Relaxed structures from a DFT study of interstitial Mn in Si3N4 (P31c)

They can include metastable forms and reference structures, such as a clean host or a free molecule. Learned potentials proposed many of the starting structures, and made any amorphous part.

A periodic cell (MnN48Si36, charge -2, atomic moments summing to 3 μB), relaxed in r2SCAN with forces of up to 0.22 eV/Å left:
85
Lattice="3.8763 -6.7139 5.6197 -7.7525 0 5.6197 -3.8763 -6.7139 -5.6197" pbc="T T T"
N -3.831 -6.729 -3.987
N -2.66 -8.829 -2.613
N -6.311 -6.721 -2.602
N -2.61 -4.623 -2.605
N -1.691 -11.084 -1.311
N -5.064 -9.31 -1.308
N -8.743 -6.427 -1.318
N -1.011 -6.403 -1.299
N -1.146 -2.618 -1.264
Si -3.594 -8.393 -1.208
N -3.88 -6.693 -1.194
Si -5.51 -6.101 -1.195
Si -2.555 -5.596 -1.176
N -5.59 -4.391 -1.241
Si -6.166 -9.583 0.006
Si -7.941 -7.255 -0.028
Si -0.224 -7.24 0.002
Si -5.249 -3.271 0
Si -2.307 -2.875 0.007
Si -1.456 -10.009 0.073
N -2.732 -8.842 0.172
N -6.306 -6.731 0.203
N -2.65 -4.569 0.205
N -1.312 -11.219 1.323
N -5.592 -9.006 1.535
N -8.743 -7.027 1.513
N -1.043 -6.923 1.504
N -5.022 -4.082 1.539
N -1.68 -2.295 1.521
Si 0.315 -11.698 1.576
Si -10.287 -7.824 1.626
Si -5.452 -7.281 1.626
N -3.827 -6.724 1.623
Si -3.549 -5.043 1.619
Si -1.597 -0.538 1.621
Si -2.477 -8.002 1.694
Mn -0.171 -9.149 2.112
N -3.783 -11.152 2.512
N -7.741 -4.458 2.49
N 0 -4.436 2.485
Si -4.04 -12.814 2.783
Si -2.109 -10.329 2.777
Si -7.955 -6.155 2.787
Si -0.222 -6.119 2.798
Si -6.169 -3.801 2.802
Si 1.581 -3.797 2.799
Si -9.102 -3.445 2.834
Si -1.368 -3.42 2.794
Si -5.064 -10.056 2.851
N -6.418 -11.285 3
N -3.167 -8.841 3.035
N -6.306 -6.659 3.01
N 1.429 -6.638 3.013
N -2.634 -4.592 3.012
N -6.536 -2.113 3.019
N -1.031 -6.401 4.327
N -5.58 -4.37 4.342
Si -6.381 -12.304 4.396
Si -5.518 -6.098 4.449
Si -2.566 -5.578 4.441
Si -7.433 -1.68 4.445
N -5.149 -9.317 4.468
Si -3.706 -8.384 4.542
N -3.905 -6.659 4.516
Si 2.265 -6.089 4.451
N -0.011 -8.953 5.333
N -3.864 -2.23 5.287
N -7.818 -8.955 5.383
Si -0.214 -7.262 5.606
Si -5.209 -3.251 5.611
Si -6.271 -9.671 5.716
N -6.453 -11.369 5.811
N -2.641 -8.794 5.847
N 1.437 -6.784 5.784
N -6.334 -6.712 5.832
N -2.651 -4.556 5.816
N -6.491 -2.103 5.82
N -1.008 -6.985 7.137
N -5.012 -4.067 7.145
N -5.603 -8.99 7.22
Si -2.536 -7.796 7.265
Si -5.496 -7.246 7.261
N -3.856 -6.674 7.273
Si -3.51 -4.965 7.268
N -3.86 -6.694 10.046

A periodic cell (MnN48Si36, charge +2, net moment 5 μB), relaxed in HSE06:
85
Lattice="3.8763 -6.7139 5.6197 -7.7525 0 5.6197 -3.8763 -6.7139 -5.6197" pbc="T T T"
N -3.874 -6.715 -3.977
N -2.599 -8.868 -2.581
N -6.324 -6.699 -2.595
N -2.606 -4.621 -2.603
N -1.691 -11.118 -1.284
N -5.022 -9.343 -1.281
N -8.785 -6.394 -1.28
N -1.03 -6.411 -1.286
N -5.552 -4.404 -1.282
N -1.167 -2.609 -1.282
Si -3.557 -8.418 -1.167
N -3.871 -6.724 -1.171
Si -5.499 -6.136 -1.179
Si -2.569 -5.589 -1.166
Si -1.376 -10.007 0.006
Si -6.189 -9.614 -0.029
Si -7.966 -7.27 -0.03
Si -0.226 -7.238 0.008
Si -5.224 -3.277 0
Si -2.307 -2.888 0
N -2.63 -8.834 0.217
N -6.331 -6.739 0.207
N -2.671 -4.58 0.215
N -1.136 -10.784 1.532
N -1.02 -7.057 1.532
N -5.045 -4.109 1.53
N -1.676 -2.317 1.53
Si 0.319 -11.726 1.644
N -5.676 -9.028 1.577
Si -10.341 -7.851 1.624
Si -2.564 -7.847 1.645
Si -5.505 -7.268 1.624
N -8.728 -7.121 1.58
N -3.88 -6.721 1.642
Si -3.568 -5.011 1.636
Si -1.635 -0.586 1.636
N -3.851 -11.21 2.477
N -0.033 -4.493 2.476
N -7.753 -4.442 2.474
Si -4.086 -12.896 2.803
Si -2.287 -10.542 2.815
Si -5.159 -10.178 2.81
Si -0.236 -6.181 2.816
Si -7.995 -6.089 2.809
Si 1.517 -3.881 2.81
Si -6.175 -3.804 2.802
Si -9.114 -3.424 2.814
Si -1.375 -3.447 2.802
N -6.528 -11.253 3.037
Mn -7.764 -8.932 2.962
N -2.697 -8.865 3.018
N -6.382 -6.747 3.038
N 1.423 -6.664 3.017
N -2.642 -4.607 3.026
N -6.546 -2.127 3.026
N -5.039 -9.335 4.334
N -1.039 -6.422 4.338
N -5.582 -4.413 4.338
N -3.889 -6.719 4.449
Si -2.565 -5.604 4.442
Si -7.447 -1.697 4.442
Si -6.442 -12.302 4.452
Si -3.557 -8.414 4.454
Si -5.513 -6.144 4.452
Si 2.243 -6.147 4.454
N -7.755 -8.954 5.172
N -0.002 -8.954 5.319
N -3.879 -2.241 5.28
Si -6.158 -9.618 5.625
Si -0.228 -7.27 5.62
Si -5.232 -3.269 5.591
N -6.545 -11.29 5.836
N -2.632 -8.831 5.835
N -6.337 -6.738 5.836
N 1.419 -6.74 5.834
N -2.671 -4.581 5.827
N -6.508 -2.116 5.827
N -1.037 -7.01 7.15
N -5.604 -9.021 7.152
Si -3.542 -5.031 7.245
N -4.983 -4.006 7.196
Si -2.557 -7.838 7.255
Si -5.515 -7.289 7.264
N -3.882 -6.714 7.262
N -3.876 -6.707 10.069

A periodic cell (MnN48Si36, charge +1, net moment 4 μB), relaxed in HSE06:
85
Lattice="3.8763 -6.7139 5.6197 -7.7525 0 5.6197 -3.8763 -6.7139 -5.6197" pbc="T T T"
N -3.873 -6.711 -3.978
N -2.677 -8.866 -2.589
N -6.328 -6.686 -2.596
N -2.623 -4.606 -2.598
N -1.7 -11.118 -1.286
N -5.043 -9.337 -1.27
N -8.783 -6.403 -1.277
N -1.035 -6.391 -1.273
N -5.557 -4.397 -1.281
N -1.166 -2.614 -1.281
Si -3.575 -8.414 -1.164
N -3.878 -6.715 -1.165
Si -5.505 -6.129 -1.175
Si -2.571 -5.583 -1.164
Si -1.362 -9.992 -0.009
Si -6.19 -9.613 -0.002
Si -7.973 -7.266 -0.012
Si -0.224 -7.26 -0.014
Si -5.219 -3.275 0.002
Si -2.305 -2.883 0.002
N -2.631 -8.83 0.212
N -6.332 -6.739 0.209
N -2.676 -4.57 0.218
N -1.148 -10.787 1.523
N -1.015 -7.05 1.523
N -5.044 -4.105 1.532
N -1.684 -2.31 1.535
Si 0.314 -11.722 1.641
N -5.626 -9.02 1.567
Si -10.33 -7.85 1.636
Si -2.556 -7.842 1.639
Si -5.499 -7.266 1.631
N -8.754 -7.075 1.562
N -3.871 -6.716 1.641
Si -3.566 -5.009 1.64
Si -1.631 -0.577 1.639
N -3.863 -11.192 2.49
N -7.758 -4.465 2.49
N -0.035 -4.492 2.488
Si -4.093 -12.877 2.807
Si -2.293 -10.537 2.81
Si -5.188 -10.156 2.832
Mn -7.722 -9.109 2.775
Si -0.233 -6.181 2.808
Si -7.985 -6.134 2.82
Si 1.517 -3.856 2.807
Si -6.184 -3.819 2.806
Si -9.111 -3.432 2.81
Si -1.369 -3.439 2.811
N -6.512 -11.29 3.036
N -2.678 -8.855 3.02
N -6.345 -6.702 3.028
N 1.421 -6.676 3.017
N -2.642 -4.599 3.029
N -6.547 -2.135 3.027
N -1.034 -6.42 4.337
N -5.575 -4.406 4.341
N -5 -9.346 4.363
Si 2.241 -6.143 4.45
Si -2.561 -5.599 4.444
Si -7.447 -1.7 4.444
Si -6.439 -12.308 4.457
Si -3.542 -8.412 4.459
N -3.879 -6.716 4.452
Si -5.505 -6.139 4.453
N -7.752 -8.957 5.185
N 0.001 -8.951 5.317
N -3.883 -2.242 5.313
Si -6.17 -9.606 5.613
Si -0.228 -7.268 5.622
Si -5.24 -3.273 5.607
N -6.549 -11.287 5.834
N -2.613 -8.821 5.84
N -6.333 -6.747 5.831
N 1.419 -6.739 5.835
N -2.671 -4.583 5.829
N -6.511 -2.114 5.83
N -5.596 -9.026 7.15
N -1.032 -7.008 7.154
N -5.029 -4.069 7.172
Si -2.556 -7.834 7.264
Si -5.51 -7.295 7.26
N -3.879 -6.714 7.263
Si -3.55 -5.02 7.251
N -3.878 -6.711 10.072

A periodic cell (MnN48Si36, net moment 3 μB), relaxed in HSE06:
85
Lattice="3.8763 -6.7139 5.6197 -7.7525 0 5.6197 -3.8763 -6.7139 -5.6197" pbc="T T T"
N -3.871 -6.728 -3.973
N -2.678 -8.866 -2.58
N -6.323 -6.692 -2.594
N -2.623 -4.609 -2.595
N -1.703 -11.123 -1.262
N -5.048 -9.343 -1.262
N -8.773 -6.415 -1.262
N -1.03 -6.397 -1.261
N -5.547 -4.391 -1.282
N -1.183 -2.61 -1.282
Si -3.578 -8.422 -1.156
N -3.871 -6.718 -1.167
Si -5.492 -6.124 -1.183
Si -2.564 -5.59 -1.163
Si -1.353 -9.991 0.005
Si -6.191 -9.643 0.027
Si -7.942 -7.255 0.025
Si -0.224 -7.266 0.005
Si -5.224 -3.275 0.007
Si -2.31 -2.889 0.008
N -2.631 -8.83 0.221
N -6.312 -6.708 0.201
N -2.683 -4.575 0.219
N -1.152 -10.808 1.534
N -1.032 -7.032 1.534
N -5.044 -4.094 1.541
N -1.69 -2.321 1.541
Si 0.314 -11.741 1.645
N -5.55 -9.036 1.553
Si -10.302 -7.87 1.634
Si -2.574 -7.836 1.644
Si -5.539 -7.288 1.635
N -8.784 -7.003 1.553
N -3.891 -6.717 1.646
Si -3.574 -5.019 1.643
Si -1.624 -0.586 1.643
Mn -7.759 -8.959 2.162
N -3.864 -11.2 2.512
N -7.756 -4.46 2.513
N -0.018 -4.488 2.513
Si -4.093 -12.885 2.823
Si -2.295 -10.54 2.812
Si -5.202 -10.167 2.832
Si -0.228 -6.176 2.811
Si -7.981 -6.134 2.833
Si -6.181 -3.816 2.823
Si 1.546 -3.847 2.832
Si -9.113 -3.433 2.812
Si -1.363 -3.446 2.823
N -6.495 -11.316 3.039
N -2.681 -8.857 3.025
N -6.339 -6.68 3.039
N 1.422 -6.684 3.025
N -2.636 -4.612 3.025
N -6.554 -2.131 3.025
N -1.03 -6.436 4.336
N -5.026 -9.343 4.357
Si -2.558 -5.618 4.435
N -5.569 -4.39 4.358
Si -7.463 -1.695 4.436
Si -6.429 -12.316 4.464
Si -3.56 -8.418 4.457
N -3.884 -6.723 4.452
Si -5.505 -6.123 4.464
Si 2.241 -6.141 4.457
N -7.754 -8.955 5.281
N -0.002 -8.954 5.323
N -3.879 -2.24 5.334
Si -6.181 -9.606 5.624
Si -0.225 -7.272 5.627
Si -5.258 -3.25 5.646
N -6.549 -11.292 5.842
N -2.621 -8.823 5.839
N 1.421 -6.751 5.839
N -6.333 -6.741 5.841
N -2.652 -4.615 5.818
N -6.547 -2.113 5.819
N -5.575 -9.023 7.154
N -1.025 -7.019 7.161
N -5.055 -4.111 7.172
Si -2.561 -7.828 7.263
Si -5.498 -7.286 7.263
N -3.871 -6.703 7.266
Si -3.543 -4.988 7.252
N -3.881 -6.708 10.072

A periodic cell (MnN48Si36, charge -1, net moment 4 μB), relaxed in HSE06 with forces of up to 0.16 eV/Å left:
85
Lattice="3.8763 -6.7139 5.6197 -7.7525 0 5.6197 -3.8763 -6.7139 -5.6197" pbc="T T T"
N -3.892 -6.722 -3.95
N -2.688 -8.876 -2.589
N -6.381 -6.624 -2.613
N -2.631 -4.61 -2.592
N -1.694 -11.125 -1.277
N -5.049 -9.324 -1.296
N -1.024 -6.412 -1.272
N -5.582 -4.37 -1.3
N -1.169 -2.641 -1.278
N -3.894 -6.702 -1.167
N -8.753 -6.495 -1.207
Si -5.531 -6.097 -1.199
Si -2.565 -5.59 -1.163
Si -3.589 -8.411 -1.15
Si -1.354 -9.997 0.008
Si -7.921 -7.284 0.034
Si -0.223 -7.284 0.007
Si -5.241 -3.254 -0.018
Si -2.316 -2.868 -0.004
Si -6.109 -9.631 0.071
N -2.588 -8.796 0.19
N -6.325 -6.665 0.213
N -2.663 -4.553 0.207
N -5.225 -8.892 1.362
N -1.203 -10.823 1.536
N -1.022 -7.025 1.528
N -5.036 -4.073 1.519
N -1.701 -2.298 1.532
Si -10.339 -7.86 1.645
Si -2.568 -7.83 1.639
Si -5.417 -7.228 1.576
N -8.756 -7.078 1.583
N -3.816 -6.636 1.641
Si -3.545 -4.959 1.639
Si 0.278 -11.726 1.66
Si -1.67 -0.555 1.652
Mn -7.681 -9.095 2.381
N -3.985 -11.12 2.52
N -7.755 -4.472 2.499
N -0.041 -4.49 2.501
Si -4.203 -12.792 2.83
Si -2.402 -10.529 2.795
Si -5.536 -10.073 2.792
Si -0.228 -6.181 2.808
Si -7.959 -6.148 2.827
Si 1.519 -3.87 2.817
Si -6.179 -3.814 2.798
Si -9.113 -3.441 2.807
Si -1.365 -3.426 2.813
N -2.653 -8.825 3.027
N -6.303 -6.672 2.987
N 1.424 -6.681 3.012
N -2.639 -4.572 3.034
N -6.563 -2.136 3.021
N -6.372 -11.675 3.073
N -1.032 -6.426 4.328
N -5.559 -4.396 4.331
N -5.03 -9.348 4.379
Si -3.581 -8.432 4.439
N -3.876 -6.718 4.435
Si -5.494 -6.141 4.439
Si -2.558 -5.602 4.437
Si -6.413 -12.433 4.541
Si 2.243 -6.153 4.45
Si -7.454 -1.734 4.454
N -7.746 -8.974 5.324
N -0.006 -8.944 5.301
N -3.843 -2.272 5.446
Si -6.164 -9.626 5.627
Si -0.245 -7.264 5.631
Si -5.236 -3.299 5.636
N -2.626 -8.804 5.832
N -6.337 -6.744 5.813
N 1.402 -6.741 5.828
N -2.626 -4.608 5.82
N -6.508 -2.134 5.838
N -6.563 -11.319 5.861
N -5.107 -4.162 7.148
N -5.574 -9.026 7.164
Si -5.49 -7.277 7.242
N -1.033 -7.029 7.159
N -3.887 -6.686 7.243
Si -2.582 -7.804 7.258
Si -3.49 -4.926 7.311
N -3.907 -6.776 10.148

A periodic cell (MnN48Si36, charge -2, net moment 3 μB), relaxed in HSE06:
85
Lattice="3.8763 -6.7139 5.6197 -7.7525 0 5.6197 -3.8763 -6.7139 -5.6197" pbc="T T T"
N -3.867 -6.737 -3.938
N -2.675 -8.832 -2.665
N -6.303 -6.69 -2.574
N -2.647 -4.625 -2.567
N -2.11 -11.007 -1.303
N -4.983 -9.356 -1.286
N -0.993 -6.437 -1.255
N -1.115 -2.723 -1.257
Si -3.479 -8.451 -1.168
N -8.71 -6.418 -1.236
Si -5.462 -6.148 -1.165
Si -2.543 -5.606 -1.167
N -5.575 -4.411 -1.204
N -3.843 -6.741 -1.143
N -0.22 -11.613 -0.198
Si -1.236 -10.139 -0.014
Si -6.11 -9.625 0.001
Si -7.908 -7.351 -0.044
Si -0.176 -7.329 0.031
Si -5.19 -3.261 0.016
Si -2.278 -2.904 0.007
N -2.521 -8.806 0.2
N -6.283 -6.788 0.22
N -2.655 -4.591 0.231
Mn -8.909 -5 0.466
Si 0.325 -11.71 1.489
N -5.524 -9.042 1.538
N -8.747 -7.01 1.499
N -5.016 -4.126 1.528
N -1.701 -2.303 1.537
Si -2.492 -7.862 1.63
Si -10.326 -7.822 1.591
Si -5.453 -7.317 1.65
N -0.97 -7.037 1.559
Si -3.534 -5.034 1.649
Si -1.608 -0.567 1.649
N -1.129 -10.682 1.696
N -3.832 -6.732 1.661
N -0.058 -4.474 2.332
N -7.774 -4.518 2.416
N -3.853 -11.167 2.578
Si 1.488 -3.814 2.746
Si -4.071 -12.858 2.847
Si -0.153 -6.141 2.811
Si -6.174 -3.865 2.777
Si -9.158 -3.454 2.81
Si -1.344 -3.438 2.788
Si -2.277 -10.499 2.883
Si -5.21 -10.141 2.86
Si -7.95 -6.213 2.85
N -6.488 -11.298 3.012
N -6.298 -6.696 3.024
N -2.631 -4.582 3.039
N -6.504 -2.197 2.982
N -2.642 -8.813 3.057
N 1.484 -6.599 3.07
N -5.008 -9.21 4.324
N -0.985 -6.381 4.345
N -5.586 -4.418 4.325
Si -7.417 -1.763 4.396
Si -6.615 -12.227 4.521
Si -3.527 -8.362 4.452
N -3.841 -6.67 4.459
Si -5.486 -6.151 4.473
Si -2.515 -5.576 4.452
Si 2.391 -5.938 4.58
N -7.667 -8.993 5.332
N 0.032 -8.941 5.321
N -3.826 -2.304 5.3
Si -0.16 -7.235 5.627
Si -5.21 -3.301 5.608
Si -6.077 -9.64 5.684
N -2.591 -8.808 5.836
N -2.62 -4.578 5.84
N -6.46 -2.121 5.796
N -6.299 -6.729 5.859
N 1.461 -6.714 5.858
N -5.032 -4.106 7.136
N -5.495 -8.945 7.223
N -0.987 -7.008 7.171
N -3.827 -6.687 7.217
Si -2.529 -7.821 7.268
Si -5.469 -7.227 7.326
Si -3.532 -4.996 7.258
N -3.846 -6.857 9.882

A periodic cell (MnN48Si36, charge -3, net moment 2 μB), relaxed in HSE06 with forces of up to 0.27 eV/Å left:
85
Lattice="3.8763 -6.7139 5.6197 -7.7525 0 5.6197 -3.8763 -6.7139 -5.6197" pbc="T T T"
N -3.876 -6.742 -3.938
N -2.68 -8.819 -2.682
N -6.291 -6.685 -2.582
N -2.652 -4.619 -2.532
N -2.162 -10.988 -1.305
N -4.982 -9.352 -1.286
N -0.983 -6.451 -1.251
N -8.675 -6.423 -1.251
N -1.11 -2.734 -1.25
Si -3.472 -8.45 -1.176
Si -5.453 -6.148 -1.17
Si -2.531 -5.608 -1.159
N -5.576 -4.411 -1.202
N -3.835 -6.742 -1.137
N -0.279 -11.621 -0.222
Si -1.235 -10.144 -0.018
Si -6.107 -9.619 0.007
Si -0.158 -7.353 0.028
Si -7.902 -7.333 -0.045
Si -5.195 -3.264 0.017
Si -2.279 -2.911 0.001
N -2.514 -8.796 0.196
N -6.265 -6.797 0.217
N -2.648 -4.597 0.246
Mn -9.068 -5.06 0.485
Si 0.359 -11.716 1.454
N -5.519 -9.046 1.545
N -8.722 -7.027 1.513
N -5.016 -4.124 1.531
N -1.713 -2.3 1.535
Si -2.484 -7.861 1.63
Si -10.318 -7.798 1.572
N -0.964 -7.037 1.553
Si -1.609 -0.561 1.639
N -1.111 -10.671 1.697
Si -5.447 -7.321 1.653
N -3.826 -6.732 1.667
Si -3.536 -5.033 1.653
N -0.069 -4.465 2.317
N -7.768 -4.521 2.435
N -3.846 -11.164 2.57
Si 1.478 -3.801 2.739
Si -4.061 -12.855 2.847
Si -7.945 -6.209 2.848
Si -0.158 -6.131 2.801
Si -6.179 -3.862 2.78
Si -9.159 -3.468 2.802
Si -1.349 -3.43 2.785
Si -2.264 -10.501 2.875
Si -5.214 -10.154 2.876
N -6.49 -11.31 3.018
N -6.287 -6.689 3.025
N -2.635 -4.577 3.044
N -6.498 -2.193 2.981
N -2.633 -8.811 3.057
N 1.477 -6.579 3.061
N -5.003 -9.209 4.324
N -0.987 -6.378 4.338
N -5.573 -4.412 4.326
Si -3.528 -8.366 4.449
Si -7.425 -1.761 4.392
N -3.837 -6.669 4.458
Si -5.482 -6.147 4.476
Si -2.516 -5.572 4.455
Si -6.634 -12.246 4.56
Si 2.371 -5.926 4.569
N -7.644 -9.015 5.343
N 0.028 -8.946 5.317
N -3.82 -2.296 5.307
Si -0.166 -7.239 5.623
Si -5.205 -3.29 5.608
Si -6.027 -9.688 5.72
N -2.586 -8.8 5.834
N 1.449 -6.715 5.85
N -2.621 -4.574 5.841
N -6.455 -2.112 5.787
N -6.295 -6.717 5.861
N -5.032 -4.1 7.136
N -0.986 -7.006 7.166
N -3.827 -6.681 7.209
N -5.495 -8.928 7.252
Si -2.529 -7.815 7.269
Si -5.469 -7.223 7.328
Si -3.529 -4.991 7.266
N -3.878 -6.867 9.862

A periodic cell (MnN48Si36, charge -4, net moment 1 μB), relaxed in HSE06 with forces of up to 0.18 eV/Å left:
85
Lattice="3.8763 -6.7139 5.6197 -7.7525 0 5.6197 -3.8763 -6.7139 -5.6197" pbc="T T T"
N -3.941 -6.773 -3.917
N -2.684 -8.8 -2.701
N -6.311 -6.691 -2.588
N -2.643 -4.665 -2.545
N -2.176 -10.965 -1.303
N -4.984 -9.351 -1.296
N -8.713 -6.496 -1.309
N -0.973 -6.478 -1.252
N -1.121 -2.752 -1.301
Si -3.468 -8.451 -1.188
Si -5.458 -6.154 -1.181
Si -2.518 -5.632 -1.167
N -5.574 -4.415 -1.213
N -3.84 -6.749 -1.133
N -0.303 -11.625 -0.241
Si -7.914 -7.305 -0.059
Si -1.217 -10.136 -0.024
Si -6.106 -9.607 0.007
Si -0.136 -7.372 0.029
Si -5.202 -3.265 0.006
Si -2.276 -2.926 -0.046
N -2.505 -8.788 0.186
N -6.263 -6.795 0.212
N -2.647 -4.609 0.231
Mn -9.223 -5.044 0.85
Si 0.299 -11.757 1.432
N -5.511 -9.047 1.546
Si -10.333 -7.761 1.545
N -8.702 -7.05 1.518
N -5.005 -4.117 1.524
N -1.751 -2.322 1.512
Si -2.476 -7.859 1.622
Si -5.442 -7.322 1.647
N -0.954 -7.036 1.552
Si -3.53 -5.031 1.645
Si -1.653 -0.588 1.63
N -1.135 -10.684 1.692
N -3.82 -6.73 1.666
N -0.065 -4.45 2.303
N -7.733 -4.539 2.463
N -3.856 -11.167 2.577
Si 1.482 -3.78 2.739
Si -9.181 -3.489 2.687
Si -4.081 -12.865 2.837
Si -0.154 -6.114 2.791
Si -6.167 -3.859 2.78
Si -1.354 -3.426 2.773
Si -2.279 -10.504 2.872
Si -5.216 -10.148 2.899
Si -7.926 -6.222 2.853
N -2.631 -8.809 3.05
N -6.269 -6.699 3.028
N -2.632 -4.576 3.042
N -6.491 -2.192 2.972
N -6.478 -11.306 3.071
N 1.482 -6.546 3.054
N -5.009 -9.178 4.317
N -0.987 -6.37 4.324
N -5.551 -4.402 4.326
Si -3.533 -8.362 4.442
Si -7.444 -1.77 4.375
N -3.827 -6.662 4.463
Si -5.471 -6.139 4.474
Si -2.512 -5.562 4.463
Si 2.381 -5.918 4.561
Si -6.561 -12.277 4.679
N 0.023 -8.956 5.288
N -3.813 -2.282 5.31
N -7.604 -9.03 5.372
Si -0.172 -7.247 5.599
Si -5.196 -3.275 5.612
Si -5.957 -9.755 5.765
N -2.584 -8.793 5.824
N 1.434 -6.718 5.833
N -6.464 -2.114 5.78
N -6.295 -6.681 5.86
N -2.607 -4.562 5.854
N -0.988 -7.006 7.136
N -5.016 -4.082 7.146
N -5.461 -8.854 7.242
N -3.806 -6.651 7.215
Si -2.531 -7.812 7.264
Si -5.453 -7.173 7.322
Si -3.503 -4.968 7.305
N -3.869 -6.868 9.884

A periodic cell (MnN48Si36, charge +3, net moment 2 μB), relaxed in HSE06 with forces of up to 0.13 eV/Å left:
85
Lattice="3.8763 -6.7139 5.6197 -7.7525 0 5.6197 -3.8763 -6.7139 -5.6197" pbc="T T T"
N -3.897 -6.702 -3.975
N -2.613 -8.866 -2.588
N -6.339 -6.714 -2.582
N -2.608 -4.627 -2.602
N -1.697 -11.129 -1.258
N -5.032 -9.327 -1.281
N -8.789 -6.418 -1.282
N -1.04 -6.399 -1.262
N -5.551 -4.4 -1.288
N -1.174 -2.61 -1.287
Si -3.542 -8.399 -1.161
N -3.874 -6.716 -1.168
Si -5.494 -6.123 -1.191
Si -2.57 -5.579 -1.155
Si -1.352 -9.99 -0.005
Si -6.104 -9.668 -0.001
N -7.756 -8.947 0.038
Si -0.225 -7.265 -0.007
Si -7.969 -7.159 0.007
Si -5.219 -3.283 0.001
Si -2.309 -2.881 0
N -2.634 -8.834 0.221
N -6.325 -6.714 0.212
N -2.672 -4.569 0.222
N -1.136 -10.773 1.53
N -1.012 -7.057 1.528
N -5.048 -4.122 1.533
N -1.669 -2.314 1.532
Si 0.311 -11.714 1.645
N -5.7 -9.033 1.615
Si -10.398 -7.849 1.631
Si -2.548 -7.845 1.647
Si -5.488 -7.22 1.632
N -8.758 -7.099 1.594
N -3.867 -6.718 1.644
Si -3.559 -5.004 1.638
Si -1.652 -0.584 1.638
Mn -7.739 -8.928 2.12
N -3.848 -11.205 2.481
N -0.015 -4.491 2.483
N -7.757 -4.447 2.487
Si -4.089 -12.89 2.792
Si -2.28 -10.532 2.809
Si -0.227 -6.188 2.807
Si -6.181 -3.807 2.794
Si -1.365 -3.451 2.791
Si -9.126 -3.424 2.81
Si -5.151 -10.193 2.873
Si -8.008 -6.083 2.858
Si 1.522 -3.875 2.867
N -6.499 -11.288 3.033
N -2.703 -8.861 3.018
N -6.387 -6.74 3.028
N 1.43 -6.657 3.017
N -2.644 -4.592 3.035
N -6.528 -2.131 3.039
N -1.036 -6.428 4.328
N -5.561 -4.413 4.34
N -5.023 -9.34 4.362
N -3.883 -6.723 4.448
Si -2.557 -5.618 4.428
Si -7.463 -1.7 4.432
Si -6.459 -12.308 4.46
Si -3.55 -8.421 4.465
Si -5.507 -6.168 4.457
Si 2.236 -6.151 4.466
N -7.754 -8.954 5.168
N -0.004 -8.956 5.323
Si -6.184 -9.611 5.615
Si -0.236 -7.275 5.618
Si -5.319 -3.315 5.621
N -6.544 -11.297 5.837
N -2.624 -8.839 5.843
N -6.337 -6.734 5.838
N 1.407 -6.745 5.84
N -2.655 -4.598 5.828
N -6.535 -2.126 5.835
N -5.611 -9.027 7.148
N -1.046 -7.004 7.148
N -4.942 -3.978 7.235
Si -2.554 -7.85 7.258
Si -5.522 -7.303 7.265
N -3.886 -6.731 7.261
Si -3.499 -5.077 7.257
N -3.881 -6.716 10.074

A periodic cell (MnN48Si36, charge +3, net moment 4 μB), relaxed in HSE06 with forces of up to 0.14 eV/Å left:
85
Lattice="3.8763 -6.7139 5.6197 -7.7525 0 5.6197 -3.8763 -6.7139 -5.6197" pbc="T T T"
N -3.875 -6.718 -3.978
N -2.587 -8.871 -2.58
N -6.329 -6.711 -2.592
N -2.604 -4.624 -2.605
N -1.682 -11.116 -1.284
N -5.023 -9.333 -1.296
N -8.79 -6.402 -1.293
N -1.035 -6.422 -1.287
N -5.553 -4.401 -1.288
N -1.168 -2.61 -1.289
Si -3.544 -8.405 -1.169
N -3.872 -6.72 -1.172
Si -5.494 -6.126 -1.189
Si -2.568 -5.586 -1.164
Si -1.377 -10.007 0.013
Si -6.101 -9.659 -0.01
Si -7.967 -7.175 -0.011
Si -0.226 -7.24 0.011
Si -5.221 -3.278 -0.006
Si -2.308 -2.886 -0.006
N -2.636 -8.838 0.219
N -6.329 -6.721 0.207
N -2.666 -4.577 0.216
N -1.138 -10.791 1.532
N -1.025 -7.057 1.531
N -5.045 -4.112 1.525
N -1.673 -2.315 1.524
Si 0.319 -11.73 1.645
N -5.676 -9.024 1.568
Si -10.352 -7.856 1.625
Si -2.568 -7.845 1.645
Si -5.504 -7.254 1.627
N -8.727 -7.13 1.573
N -3.882 -6.718 1.642
Si -3.567 -5.01 1.631
Si -1.636 -0.585 1.63
N -3.857 -11.208 2.478
N -0.034 -4.491 2.473
N -7.752 -4.449 2.473
Si -4.081 -12.894 2.786
Si -2.288 -10.541 2.81
Si -5.158 -10.173 2.823
Si -0.235 -6.184 2.808
Si -7.994 -6.092 2.822
Si 1.512 -3.887 2.822
Si -6.179 -3.803 2.785
Si -9.115 -3.425 2.81
Si -1.377 -3.449 2.785
N -6.534 -11.24 3.042
Mn -7.795 -8.96 3.001
N -2.706 -8.867 3.014
N -6.384 -6.752 3.039
N 1.426 -6.651 3.012
N -2.652 -4.593 3.03
N -6.533 -2.126 3.027
N -5.043 -9.326 4.336
N -1.037 -6.425 4.33
N -5.573 -4.414 4.327
N -3.884 -6.718 4.448
Si -2.56 -5.611 4.431
Si -7.457 -1.696 4.43
Si -6.458 -12.296 4.452
Si -3.555 -8.415 4.456
Si -5.508 -6.16 4.451
Si 2.242 -6.147 4.456
N -7.757 -8.956 5.19
N -0.001 -8.955 5.315
N -3.874 -2.241 5.343
Si -6.158 -9.616 5.63
Si -0.229 -7.273 5.615
Si -5.312 -3.315 5.609
N -6.538 -11.292 5.839
N -2.629 -8.833 5.833
N -6.337 -6.733 5.837
N 1.416 -6.739 5.833
N -2.655 -4.591 5.828
N -6.522 -2.122 5.826
N -1.038 -7.009 7.145
N -5.599 -9.017 7.152
Si -2.555 -7.839 7.249
Si -3.53 -5.038 7.248
N -4.976 -3.999 7.192
Si -5.511 -7.287 7.263
N -3.878 -6.712 7.261
N -3.877 -6.709 10.068
